Q: What does PET-OMAD-S (machine-learned potential) give for Al$_{2}$GaSb$_{2}$As [I4mm] (remark: without LO-TO splitting)?
A: The highest zone-center phonon is 245 cm-1.

Task: estimate the r2SCAN+D3(BJ) result for ordered Zr$_{0.5}$Ti$_{0.5}$Se$_{2}$ [P2/m] (-1% [010] uniaxial strain).
Answer: longest distance from Se to its first shell of neighbours 2.670 Å and mean transverse strain 0.196 %

Task: estimate the DFT (PBEsol) result for LiTiRhSn [F-43m] (on the lattice of LiZrRhSn).
Answer: mean distance to the nearest neighbour 2.771 Å and mean distance from the Ti site to its 8 nearest neighbours 2.771 Å

Q: What does DFT (PBEsol) give for Ni$_{7}$Si [P-6m2]?
A: The density of states within about 0.2 eV of the Fermi level is 1.522 states/eV per atom, the spin polarisation near the Fermi level is -57.93 %, the largest spin moment on one atom is 0.498 μB, the magnetocrystalline anisotropy (positive for an easy axis) is 0.001 meV/atom, the magnetocrystalline anisotropy per volume (positive for an easy axis) is 0.019 MJ/m³ and the orbital moment of the most magnetic element is 0.025 μB.

Task: estimate the DFT (r2SCAN) result for Mg$_{2}$TaPt$_{4}$Si$_{3}$ [P-4m2].
Answer: formation energy -0.66 eV/atom

Experiment gives unstrained PdTe2 (P-3m1) a volume of 23.90 Å³/atom (113 K, diffraction).
Task: estimate the DFT (r2SCAN) result for CdI2-type palladium ditelluride (under biaxial strain of +1.5% in the (10-10) plane).
Answer: volume 25.6 Å³/atom

Q: What does DFT (r2SCAN) give for In$_{4}$Hf$_{2}$SiO$_{12}$ [P1]?
A: The density is 7.731 g/cm³, the mean distance to the nearest neighbour is 1.966 Å, the lattice constant a is 5.933 Å, the lattice constant b is 6.152 Å, the lattice constant c is 6.332 Å and the mean distance from the Si site to its 6 nearest neighbours is 1.967 Å.

Q: What does DFT-LDA give for ditungsten nitride [P-31m]?
A: The density of states within about 0.2 eV of the Fermi level is 0.542 states/eV per atom.